DFT results

compound & space group & case & method & remark & result & expt. \\
\hline
herzenbergite (tin monosulfide) & - & based on the r²SCAN-rVV10 crystal structure & GGA-PBEsol & on the structure from r²SCAN+rVV10 & high-frequency dielectric constant 14.7 & electronic permittivity = 19 (single crystal, along b, 300 K, oscillator fit to polarised far-infrared reflectivity) \\
matlockite-type barium fluorochloride & P4/nmm, #129 & - & rVV10 & - & ΔE$_{f}$ -3.52 eV per atom & - \\
rock-salt RbF & Fm-3m & - & PET-OMat, harmonic, on a structure that the potential relaxed and DFT didn't & without LO-TO splitting & ω$_{max}$(Γ) 135 cm-1 & highest zone-centre phonon = 156 cm⁻¹ (far-infrared reflection) \\
columbite-(Mn) (manganese niobate) & - & - & revPBE+D3 & D3 may have made this false & ΔE$_{f}$ -2.36 eV per atom & - \\
h-lutetium manganite & P6$_{3}$cm, #185 & - & r²SCAN+rVV10 & - & unit-cell parameter a 5.983 Å; unit-cell parameter c 11.373 Å & a = 6.035, c = 11.36 Å (hexagonal, LuMnO3 type, prepared at 1400 °C, air-quenched) \\
CsCl-type ammonium chloride & P$\bar{4}$3m, #215 & - & LAK & - & G$_{iso}$ 14.8 GPa; isotropic Young's modulus 38.2 GPa; polycrystalline Poisson's ratio ν 0.289; elastic modulus C$_{11}$ 51.1 GPa; elastic modulus C$_{12}$ 19.7 GPa; elastic modulus C$_{13}$ 19.7 GPa & - \\
Cd1 I6 Tl4 & P4/mnc, #128 & based on the r²SCAN-rVV10 crystal structure & LC-ωPBE & - & calculated band gap 6.76 eV & band gap = 2.8 eV (direct) \\
Ba3 Se7 Th1 & Imm2, #44 & - & GGA-PBEsol & - & V/N 30.6 Å³/atom & - \\
K1 S4 Si1 Yb1 & P2$_{1}$, #4 & - & r²SCAN, corrected for spin-orbit coupling & - & ΔE$_{f}$ -1.51 eV per atom & - \\
K1 P3 Si2 & C2/c, #15 & - & r²SCANh & - & ΔE$_{f}$ -0.45 eV per atom & - \\
β-lead fluoride & - & - & HSE06+D3 & - & high-frequency dielectric constant 3.05 & electronic permittivity = 2.9 (fluorite, approximate value) \\
B2 YIr & Pm-3m & - & BLYP & - & spin moment at the Ir site 0.00 μB & - \\
B1 silver bromide & - & - & PET-MAD (a learned potential that was trained on r²SCAN), at its own relaxed structure and not DFT's & - & V/N 24.3 Å³/atom & volume = 24.04 Å³/atom (diffraction) \\
In2 Li2 S6 Si1 & Cc, #9 & r²SCAN-relaxed geometry & mTASK & - & calculated band gap 4.05 eV & band gap = 3.61 eV \\
LiBa4Ga5Se12 & P-421c & on the r2SCAN+rVV10 structure & HSE06 & - & calculated band gap 2.93 eV & - \\
defect chalcopyrite ZnGa2S4 & I-4 & - & PBE+D3 & - & ΔE$_{f}$ -0.77 eV per atom & - \\